DFT results

| Compound | Space group | observed | Theory | Average volume per atom [Å³/atom] |
|---|---|---|---|---|
| ScHfZr4Ge4 | P4/m, #83 | - | r²SCAN | 19.4 |
| Ca2Cd2TeSe3 | C2, #5 | - | HSEsol | 32.7 |
| Sc3SbTe3 | I4_132, #214 | - | r2SCAN+rVV10 | 28.4 |
| Pt2Ge3 | Pnma, #62 | - | r²SCAN | 17.6 |
| Tl2Cu2ZrTe4 | C222 | - | HSE | 30.6 |
| ZrTe4 | P2_1/m, #11 | - | optB86b-vdW | 32.9 |
| rocksalt protactinium nitride | - | - | r²SCAN | 15.1 |
| B20 PdGa | - | volume = 14.68 Å³/atom (295 K, diffraction) | revTPSS | 14.5 |
| Ti4C3S | P6_3/mmc, #194 | - | r²SCAN | 11.3 |
| MgCd3Se4 | P-43m, #215 | - | r²SCAN | 28.2 |
| MnRhZn6 | P4/mmm | - | r²SCAN | 13.6 |
| HgZnS2 | R3m | - | r2SCAN+rVV10 | 22.3 |